DFT results

Q: What does band alignment in G0W0 (on r2SCAN's bands) give for a (01-15)-oriented surface of InGaF6 (space group R-3)?
A: The G₀W₀ ionisation potential (IP) is 13.80 eV and the E_vac − E_CBM (G0W0, most stable face) is 4.61 eV.

Q: What does HSE give for SrLaMgFeO5 (space group P4mm)?
A: The net magnetization is 0.0 Bohr magnetons per atom.

Task: estimate the G0W0 with spin-orbit coupling result for Sr4Cd2As2Se3 (space group P-3m1).
Answer: computed E_g 1.5 eV

Task: estimate the r²SCAN result for a (0 0 1)-oriented surface of MgZr4N5 (space group I4/m).
Answer: workfunction 2.0 eV

Q: What does r²SCAN give for NiPt5 (space group I4/mmm)?
A: The formation enthalpy is 0.0 eV atom⁻¹.

Q: What does r2SCAN+U+rVV10 give for a (1 0 -2)-oriented surface of Ti4F15 (space group P2_1)?
A: The surface energy is 0.2 J/m2.

Q: What does r²SCAN give for a (21-30)-oriented surface of Hf2Al (space group P6_3/mmc)?
A: The surface energy is 2.1 J/m2.

Q: What does r²SCAN give for Tl5Ir3O14 (space group R-3m)?
A: The formation enthalpy is -0.9 eV atom⁻¹.

Q: What does r²SCAN give for Be2GeSiN4 (space group I-42m)?
A: The mean atomic volume is 9 Å^3/atom.

Task: estimate the r²SCAN result for Ba3(O2)4 (space group I4/mmm).
Answer: mean atomic volume 18 Å^3/atom

Task: estimate the the study of adsorption in HSE06 (starting from r2SCAN's structures) result for the (10-10) surface of wurtzite BAs (space group P63mc) (slab: large).
Answer: CO adsorption energy (HSE06) -1.19 eV

Task: estimate the r2SCAN+rVV10 result for Cs6Tl2ScTe4F23 (space group P2/m).
Answer: formation enthalpy -2.6 eV atom⁻¹

Q: What does r²SCAN give for a (1 1 0)-oriented surface of La3Al5O12 garnet?
A: The ionization potential is 6.1 eV.

Task: estimate the r²SCAN result for CoNi2 (space group R-3m).
Answer: highest magnetic moment on any atom 2.01 μ_B, saturation magnetic polarisation J_s 1.22 T, spin polarization ratio at the Fermi energy (absolute value) 70 % and energy change from FM to the most stable non-FM ordering 31 meV per magnetic atom

Q: What does r2SCAN+rVV10 give for LiTlBa2Mg4Cr2O8(PO4)4 (space group R3)?
A: The formation enthalpy is -2.6 eV atom⁻¹.

Q: What does r²SCAN give for Ti16Cu11P16Te8 (space group P-3m1)?
A: The net magnetization is 0.0 Bohr magnetons per atom.

Q: What does r²SCAN give for Cu7HgTeI7 (space group R3m)?
A: The shear modulus of elasticity is 14 GPa and the Young's modulus is 37 GPa.

Task: estimate the HSE result for BiF5 (space group I4/m).
Answer: computed E_g 4.1 eV

Task: estimate the HSE result for KLi5Nb6O12 (space group R-3m).
Answer: computed E_g 2.4 eV

Task: estimate the r2SCAN+rVV10 result for Ca5Cd2O7 (space group R-3m).
Answer: net magnetization 0.0 Bohr magnetons per atom

Task: estimate the r²SCAN result for HfBe2 (space group P6_3/mmc).
Answer: mean atomic volume 13 Å^3/atom

Q: What does r2SCAN+rVV10 give for InGa2O4F (space group R-3m)?
A: The compression modulus is 189 GPa.

Task: estimate the HSE result for Pb4BiMg2Nb3O20 (space group Cm).
Answer: computed E_g 1.1 eV

Q: What does r²SCAN give for TiAl4C4 (space group P-3m1)?
A: The mean atomic volume is 11 Å^3/atom.

Q: What does r²SCAN give for NdCrB4 (space group Pbam)?
A: The formation enthalpy is -0.6 eV atom⁻¹.

Task: estimate the HSE result for Cd3ZnO4 (space group Pmn2_1).
Answer: computed smallest direct gap 1.31 eV
Experiment gives Cd3ZnO4 (alloy, Fm-3m) an optical gap of 2.8 eV.

Q: What does r2SCAN+rVV10 give for a (0 1 0)-oriented surface of Cs2PdAu2 (space group Cmcm)?
A: The workfunction is 1.5 eV.

Task: estimate the r²SCAN result for Mg4MnRh6P6 (space group Im-3m).
Answer: formation enthalpy -0.8 eV atom⁻¹

Q: What does r²SCAN give for TcAlGe (space group C2/c)?
A: The ρ is 7.71 g cm⁻³ and the E_coh per atom is 4.95 eV atom⁻¹.

Q: What does a calculation of effective masses (r2SCAN on HSE06's structure, without spin-orbit coupling) give for SiC (space group Cmc2_1)?
A: The energy of the lowest opposite-spin conduction state above the conduction band minimum is 0.00 eV, the splitting between the lowest and next conduction bands at the conduction band minimum is 0.09 eV, the smallest energy separation to the next band among states near the valence band maximum is 0.00 eV, the hole effective mass in the lightest direction is 0.93 mₑ, the maximum eigenvalue of the hole effective-mass tensor is 1.97 mₑ and the absolute VBM offset between spin channels is 0.00 eV.
Experimentally, SiC (6H, P63mc) has a hole mass of 1 m_e (single overall value).

Q: What does r2SCAN, against HSE06's band edges give for a lithium atom occupying a zinc lattice site (Li_Zn) in Mg3Zn7Te2O16 (space group C222_1)?
A: The acceptor level above the VBM is 1.19 eV and the deepest defect level measured from the nearest band edge is 1.19 eV.

Task: estimate the HSE result for Ba3Sc2O5I2 (space group I4/mmm).
Answer: computed E_g 5.0 eV